DFT results

Formula; Space group; System; Functional; Remark; Calculated Eg [eV]; measured
Mo3Mn3IrPt intermetallic; Pm; (001) biaxial strain, ε∥ = +4.5%, ε⊥ = 0; vdW-DF-C09; -; 0.00; -
O3-nickel dioxide; -; -; PBE+D3(BJ); -; 0.91; -
ordered W0.5Mo0.5S1.25Se0.75; -; 2D sheet, +3.6% in-plane uniaxial strain perpendicular to the shortest lattice vector, other dimensions fixed; GFN1-xTB (tight binding); -; 1.35; -
WAl2 intermetallic; I41/amd; external pressure of 4 GPa; RPBE; -; 0.00; -
calcium silver gallium antimonide CaAgGaSb2; P3m1; (0001) biaxial strain, ε∥ = +2%, ε⊥ = 0; GGA-PBEsol; -; 0.00; -
Cs4As3Cl3; Cm; +1% (001) biaxial strain; HSE06@PBE; -; 1.03; -
ordered KTa0.5Nb0.5O3; Pm; -; SCAN; -; 2.32; KTa0.5Nb0.5O3 (alloy): band gap = 3.6 eV
TaInPBr; -; 2D sheet; HSE03; doubtful: the step to a band edge, which was taken from another method's bands, may not hold here; 0.00; -
ZrNb2CN2; Immm; in the TaNb2CN2 lattice; SCAN; -; 0.00; -
ordered Sn0.25Ge0.25Si0.5O2; Cmm2; +1.6% (100) biaxial strain; GGA-PBEsol; -; 2.06; -
4H-germanium carbide; -; +2% (0001) biaxial strain; LDA; -; 2.20; -
barium zinc oxysulfide; Cmcm; (100) biaxial strain, ε∥ = +3.6%, ε⊥ = 0; PBE0@PBE; -; 4.29; unstrained BaZnOS (Cmcm): band gap = 3.9 eV (powder, diffuse reflectance)